Computed values

O2 Sr1 Zn1 (#123) by rigid-ion Morse (force field) → volume 13.9 Å³/atom [observed: O2 Sr1 Zn1 (Pnma): volume 13.90 Å³/atom (diffraction)]
Hf1 S2 Se2 V1, 2D sheet by AM05 (remark: doubtful: it includes the strain energy of another functional's geometry) → enthalpy of formation -1.08 eV atom⁻¹
C2 O6 Ti1 (#21) by GGA-PBEsol → harmonic mean of the directional hole effective masses 1.977 m₀
CsBr (P63/mmc) by GGA-PBEsol → volume 57.7 Å³/atom
ordered VGe0.5Sn0.5 (#156) by r²SCAN (remark: doubtful) → DOS within ~0.2 eV of EF 0.587 states/eV per atom
Nb1 P1 (#109) by MACE-MPA-0 (machine-learned potential) (remark: without LO-TO splitting) → highest Γ-point phonon frequency 280 cm^-1 [observed: highest zone-centre phonon 391 cm⁻¹ (single crystal, Raman at room temperature)]
P1 Ru1 Sc1 (#189), (0001)-plane biaxial strain: -1% by GGA-PBE → lattice parameter a 6.495 Å, c-axis lattice parameter 3.663 Å, mass density 6.589 g cm⁻³, avg. NN distance rNN 2.526 Å, distance from phosphorus to the closest atom in its first coordination shell 2.423 Å, longest P–neighbour distance in the first coordination sphere 2.682 Å
P2 Ru2 Y1 (#139), uniaxial strain ∥ [001]: -1% by GGA-PBEsol → volume 15.2 Å³/atom
Mo1 N4 V1 Zr2 (#99) by GGA-PBE → net magnetization 0.12 μB/atom
Ge2 N4 Si1 (#6) by LAK → me* 0.33 m₀
ordered Pb2ZnSe0.5Te2.5 (#6), (010)-plane biaxial strain: -2.4% by GGA-PBE (remark: doubtful) → harmonic mean of the directional hole effective masses 0.291 m₀
B2 PdMg by GGA-PBE (remark: doubtful) → avg. Fermi velocity vF 6.766 10⁵ m/s
Hf3 S6 Se2 Ta1, 2D sheet, in-plane εxx = εyy = +1.5% by GGA-PBEsol → work function Φ 5.25 eV
Pt2Ni2Ga3Al3 (Pm) by r²SCAN (remark: doubtful: it includes the strain energy of another functional's geometry) → enthalpy of formation -0.68 eV atom⁻¹
ThB6 (Pm-3m), -0.8% biaxial strain in the (001) plane by r²SCAN → calculated energy band gap 0.00 eV [observed: unstrained ThB6 (CaB6 type, Pm-3m): band gap 0 eV (a metal, no gap)]
rock-salt SnP (#225) by DFT-LDA → DOS within ~0.2 eV of EF 0.298 states/eV per atom, avg. Fermi velocity vF 14.77 10⁵ m/s
Al1 Pt1 W6 (#200) by EAM (force field) → volume 16.7 Å³/atom
ordered Mg0.5Zn0.5SiN2 (#7) by DFT-LDA → harmonic mean of the directional hole effective masses 1.129 m₀
As2 Be2 Mg1 (#164) by WC → volume 15.7 Å³/atom
Li1 N1 Ru1 (#186), (0001)-plane biaxial strain: +1.6% by GGA-PBEsol → lowest optical phonon frequency at Γ (imaginary shown as negative) 53.36 cm^-1
α-cristobalite SiO2, uniaxial strain ∥ [001]: -1% by Tersoff (force field) (remark: without LO-TO splitting) → highest Γ-point phonon frequency 1233 cm^-1 [observed: unstrained SiO2 (P41212): highest zone-centre phonon 1196 cm⁻¹ (powder, infrared spectroscopy)]
As1 In5 N1 P3 (#1), P1 atomic arrangement by GFN1-xTB (tight binding) → polycrystalline shear modulus in the Voigt-Reuss-Hill approximation 22.89 GPa, E_Hill 61.21 GPa, frequency of the highest optical mode at Γ in the computed cell 411.7 cm^-1, configurational energy (Cm ordering taken as zero) -5.292 meV/atom
WNb3S7Se (P3m1), at 3 GPa by GFN1-xTB (tight binding) → DOS within ~0.4 eV of EF 0.768 states/eV per atom
Sc2Se3 (R-3m) by PBE+D3(BJ) (remark: without LO-TO splitting) → highest Γ-point phonon frequency 293 cm^-1
C4 Hf1 Nb2 V1 (#160), (0001)-plane biaxial strain: -1% by GGA-PBE → lattice parameter a 3.120 Å, c-axis lattice parameter 30.91 Å, mass density 8.860 g cm⁻³, avg. NN distance rNN 2.196 Å, distance from niobium to the closest atom in its first coordination shell 2.218 Å, longest Nb–neighbour distance in the first coordination sphere 2.231 Å
Mg1 S1 (#186), (11-20)-plane biaxial strain: -1.5% by GGA-PBEsol → out-of-plane strain normal to (11-20) 1.727 %
CaCl2-type CaBr2 by GGA-PBEsol (remark: doubtful) → harmonic mean of the directional hole effective masses 0.884 m₀
Ni2Si (Fm-3m) by WC → DOS within ~0.2 eV of EF 0.709 states/eV per atom, avg. Fermi velocity vF 4.316 10⁵ m/s
c-Si by MACE-MPA-0 (machine-learned potential) → Vickers hardness (empirical model) 7.426 GPa, polycrystalline longitudinal elastic wave velocity vl 8.158 km s⁻¹, aggregate shear-wave velocity VS 4.641 km s⁻¹, elastic Debye temperature θD 561.9 K [observed: Knoop hardness 1100 kgf/mm² (298 K), longitudinal speed of sound 9 km/s (anisotropic), transverse speed of sound 5.32 km/s (298 K, quasi-isotropic), Debye temperature 645 K (compiled low-temperature limit)]
Ge1 In2 S2 Te2 (#119) by GGA-PBEsol → DOS within ~0.2 eV of EF 0.260 states/eV per atom
Al3 Cd2 O8 Sc1 (#166) by GGA-PBEsol → calculated energy band gap 2.44 eV
YCd3 (Fm-3m) by DFT-LDA → DOS within ~0.2 eV of EF 0.309 states/eV per atom, avg. Fermi velocity vF 8.537 10⁵ m/s